Calculated properties

- tetragonal CdFe2SiP [I4mm, No. 107]: HSE06 formation energy 0.29 eV/atom
- orthorhombic ordered Cd0.75Zn0.25Te [Pmm2, No. 25]: WC (remark: doubtful: it includes the strain energy of another functional's geometry) formation energy -0.37 eV/atom
- tetragonal BeHgGeTe4 [I-4, No. 82]: PET-MAD-S 1.6 (machine-learned potential) formation energy -0.22 eV/atom
- hexagonal GaP [P6_3/mmc, No. 194]: PBEsol formation energy -0.03 eV/atom; vs experiment: GaP (F-43m): formation enthalpy = -100 kJ/mol, or -0.53 eV/atom (298 K, thermochemical tables)
- LiSrP [P-6m2]: RPA@r2SCAN formation energy -1.06 eV/atom
- trigonal CdTiWO6 [P312, No. 149]: r2SCAN+rVV10 formation energy -2.49 eV/atom
- tetragonal Li2TlAsS4 [I-42m, No. 121]: r2SCAN formation energy -0.78 eV/atom
- tetragonal MgZrN2 [I4_1/amd, No. 141]: PET-OMat-S (machine-learned potential) formation energy -1.44 eV/atom
- tetragonal Cs2TeO4 [I4/mmm, No. 139]: PBEsol (remark: doubtful: it relaxed to a cell whose proportions differ from the given one's by over 8%) formation energy -1.33 eV/atom
- orthorhombic Zr3B4 [Immm, No. 71]: r2SCAN-L formation energy -0.82 eV/atom
- monoclinic RbKAuP [P2_1/m, No. 11]: HSE06 (remark: doubtful: it includes the strain energy of another functional's geometry) formation energy -0.50 eV/atom
- triclinic CaPtSe6 [P-1, No. 2]: r2SCAN formation energy -0.55 eV/atom
- tetragonal MgInAlSe4 [I-4, No. 82]: PET-MAD-S 1.6 (machine-learned potential) formation energy -1.05 eV/atom
- tetragonal CaAuLiGe2 [I-4m2, No. 119]: r2SCAN+rVV10 formation energy -0.58 eV/atom
- monoclinic Gd4O4SeS [C2/m, No. 12]: r2SCAN formation energy -3.38 eV/atom
- trigonal TiNb2Al9 [P-3m1, No. 164]: PET-OMAD-S (machine-learned potential) formation energy -0.29 eV/atom
- Ag2Hg4B2Se3S5 [P1]: PBEsol+D3(BJ) (remark: doubtful: it includes the strain energy of another functional's geometry) formation energy -0.24 eV/atom
- tetragonal CdGeN2 [I-42d, No. 122]: r2SCAN+D3(BJ) (remark: doubtful: it includes the strain energy of another functional's geometry) formation energy -0.13 eV/atom
- trigonal In3GaB2As6 [P3m1, No. 156]: LDA (remark: doubtful: it includes the strain energy of another functional's geometry) formation energy 0.09 eV/atom
- orthorhombic K2Li4PSb [Pmm2, No. 25]: optPBE-vdW formation energy -0.61 eV/atom
- InGa3P4 [Pmm2]: r2SCAN formation energy -0.47 eV/atom
- tetragonal CaMgYZn [P4mm, No. 99]: SOGGA formation energy -0.17 eV/atom
- tetragonal ZrVGe [P4/nmm, No. 129]: optB86b-vdW (remark: doubtful: it includes the strain energy of another functional's geometry) formation energy -0.71 eV/atom
- Sn3Si2Ge [Imm2]: PBEsol formation energy 0.09 eV/atom